{"compound": "TiAl", "space_group": "P-6m2", "system": "+2% biaxial strain in the (0001) plane, other dimensions held", "method": "DFT (PBE)", "mean distance to the nearest neighbour [Å]": 2.877, "shortest distance from Ti to its first shell of neighbours [Å]": 2.877, "longest distance from Ti to its first shell of neighbours [Å]": 2.940}
{"compound": "greenockite (CdS)", "system": "(0001)-plane biaxial strain: +1.5%, cell clamped out of plane", "method": "HSE06 hybrid DFT", "calculated smallest direct gap [eV]": 2.067, "experiment": "unstrained CdS (wurtzite, P63mc): band gap = 2.42 eV (at Γ)"}
{"compound": "ordered Ta0.5Nb0.5S1.5Se0.5", "space_group": "P3m1, no. 156", "method": "MACE-MPA-0 (machine-learned potential)", "remark": "doubtful: it includes the strain energy of another functional's geometry", "formation energy [eV per atom]": -0.97}
{"compound": "Bi-IV", "space_group": "Cmce", "system": "+1.5% biaxial strain in the (100) plane", "method": "DFT (PBEsol)", "density of states within about 0.2 eV of the Fermi level [states/eV per atom]": 0.538, "mean in-plane stress, positive in tension [GPa]": 1.181}
{"compound": "ordered Li4Si0.5Ge0.5O4", "space_group": "Amm2, no. 38", "method": "DFT (PBEsol)", "volume [Å³ per atom]": 9.3}
{"compound": "ordered W0.5Mo0.5SSe", "space_group": "P3m1, no. 156", "system": "biaxially strained by +2.4% in the (0001) plane", "method": "rev-vdW-DF2", "calculated band gap [eV]": 0.48, "experiment": "W0.5Mo0.5SSe (alloy, P63/mmc): optical gap = 1.74 eV (nanostructure, UV-Vis absorbance)"}
{"compound": "VFeP2S6", "space_group": "C2", "system": "at 2 GPa", "method": "r2SCAN meta-GGA", "largest spin moment on one atom [μB]": 3.243}
{"compound": "face-centered cubic Cu", "method": "DFT (PBE)", "density [g/cm³]": 8.746, "mean distance to the nearest neighbour [Å]": 2.574, "lattice constant a [Å]": 3.641, "mean distance from the Cu site to its 12 nearest neighbours [Å]": 2.574, "experiment": "density = 8.94 g/cm³ (fcc), a = 3.6 Å (fcc, 298 K)"}
{"compound": "Li2TaSbO6", "space_group": "P4/m, no. 83", "method": "PET-OMAD-S (machine-learned potential)", "remark": "without LO-TO splitting", "highest zone-center phonon frequency [cm⁻¹]": 849}
{"compound": "NaLiSbNbO6", "space_group": "R3", "method": "SevenNet-l3i5+D3(BJ) (machine-learned potential)", "bulk modulus [GPa]": 142}
{"compound": "Pr3RuNi", "space_group": "P6_3/m, no. 176", "method": "DFT (PBE)", "volume [Å³ per atom]": 26.2}
{"compound": "MgMoO4", "space_group": "I4_1/amd, no. 141", "method": "DFT-LDA", "calculated smallest direct gap [eV]": 3.587, "experiment": "MgMoO4 (C2/m): optical gap = 4.97 eV (the energy at which the edge's Urbach tails converge, from 100 to 500 K, by optical absorption, on a single crystal)"}
{"compound": "ordered W0.5Mo0.5O3", "space_group": "P4mm, no. 99", "method": "DFT (PBEsol)", "remark": "without LO-TO splitting", "highest zone-center phonon frequency [cm⁻¹]": 1015}
{"compound": "ordered In0.5Ga0.25Al0.25P", "space_group": "P-4m2, no. 115", "system": "(001)-plane biaxial strain: +1%, cell clamped out of plane", "method": "DFT-LDA", "mean electron effective mass [electron masses]": 0.10}
{"compound": "NaC", "space_group": "I4_1/acd, no. 142", "system": "biaxially strained by +1.5% in the (001) plane", "method": "DFT (PBE)", "energy relative to the unstrained cell [meV/atom]": 1.532, "mean in-plane stress, positive in tension [GPa]": 0.933}
{"compound": "MnCoNi2", "space_group": "C2/m, no. 12", "method": "DFT (PBE)", "net magnetic moment [μB per atom]": 1.48}
{"compound": "ordered InP0.2As0.8", "space_group": "I-4m2, no. 119", "method": "revTPSS", "remark": "doubtful: it includes the strain energy of another functional's geometry", "formation energy [eV per atom]": -0.16}
{"compound": "CoAg2Cu5", "space_group": "P3m1", "system": "-2.25% uniaxial strain along [1-100]", "method": "r2SCAN meta-GGA", "net magnetic moment [μB per atom]": 0.24}
{"compound": "K2PtH6", "space_group": "Fm-3m", "system": "-1.2% biaxial strain in the (110) plane", "method": "DFT (PBE)", "density [g/cm³]": 3.450, "mean distance to the nearest neighbour [Å]": 1.923, "shortest distance from K to its first shell of neighbours [Å]": 2.881, "longest distance from K to its first shell of neighbours [Å]": 2.937, "strain normal to the (110) plane [%]": 0.920}
{"compound": "FePtPdNi", "space_group": "Pmmm, no. 47", "method": "RPBE", "density of states within about 0.2 eV of the Fermi level [states/eV per atom]": 0.812, "mean Fermi velocity [10⁵ m/s]": 3.288, "spin polarisation near the Fermi level [%]": -54.03, "largest spin moment on one atom [μB]": 3.121}
{"compound": "LiPdGa2", "space_group": "Fm-3m, no. 225", "system": "biaxially strained by +2.4% in the (001) plane", "method": "DFT (PBE)", "remark": "without LO-TO splitting", "highest zone-center phonon frequency [cm⁻¹]": 340}
{"compound": "Pb2ZrNbO6", "space_group": "P4/mmm, no. 123", "system": "uniaxially strained by +2.4% along [100], zero transverse strain", "method": "DFT (PBEsol)", "density of states within about 0.2 eV of the Fermi level [states/eV per atom]": 0.413, "energy relative to the unstrained cell [meV/atom]": 5.024, "uniaxial stress, positive in tension [GPa]": 5.326}
{"compound": "PdNiSi2", "space_group": "Pmm2", "system": "-2.25% uniaxial strain along [001], other dimensions held", "method": "DFT (PBEsol)", "mean distance to the nearest neighbour [Å]": 2.301, "shortest distance from Pd to its first shell of neighbours [Å]": 2.354, "longest distance from Pd to its first shell of neighbours [Å]": 2.799}
{"compound": "ordered In0.5Ga0.5As", "space_group": "P3m1, no. 156", "method": "PET-OMat-S+D3(BJ) (machine-learned potential)", "volume [Å³ per atom]": 25.8}
{"compound": "PtSb2", "space_group": "P-3m1", "method": "r²SCAN+D3(BJ)", "density of states within about 0.4 eV of the Fermi level [states/eV per atom]": 0.454}
{"compound": "ordered Sn0.25Si0.75O2", "space_group": "C2, no. 5", "system": "at 9 GPa", "method": "DFT (PBEsol)", "lattice constant a [Å]": 6.410, "lattice constant b [Å]": 6.244, "lattice constant c [Å]": 6.751, "density [g/cm³]": 4.068, "mean distance to the nearest neighbour [Å]": 1.651}
{"compound": "CoNi2Cu2", "space_group": "R3m", "system": "-1.5% biaxial strain in the (0001) plane, other dimensions held", "method": "MACE-MPA-0 (machine-learned potential)", "energy relative to the unstrained cell [meV/atom]": 7.068, "mean in-plane stress, positive in tension [GPa]": -7.022}
{"compound": "LuAu3Al7", "space_group": "R-3c, no. 167", "method": "MACE-MPA-0 (machine-learned potential)", "formation energy [eV per atom]": -0.49}
{"compound": "BiIn2GaSe6", "space_group": "R3, no. 146", "system": "[11-20]–[0001] shear strain: +5.4%", "method": "GLLB-SC", "remark": "doubtful", "hole mass (harmonic mean over directions) [m_e]": 0.630}
{"compound": "ordered Sn0.125Si0.875", "space_group": "P3m1, no. 156", "system": "uniaxial strain ε = +1.2% along [0001]", "method": "GFN1-xTB (tight binding)", "remark": "doubtful: so small a gap may close between the k-points", "calculated band gap [eV]": 0.02}
{"compound": "TaAs2", "space_group": "C2/m, no. 12", "method": "DFT (PBEsol)", "remark": "without LO-TO splitting", "highest zone-center phonon frequency [cm⁻¹]": 281, "experiment": "highest zone-centre phonon = 286 cm⁻¹ (by Raman scattering, on a single crystal)"}
{"compound": "ordered ZnSe0.75Te0.25", "space_group": "P3m1, no. 156", "method": "SevenNet-0 (machine-learned potential)", "formation energy [eV per atom]": -0.65}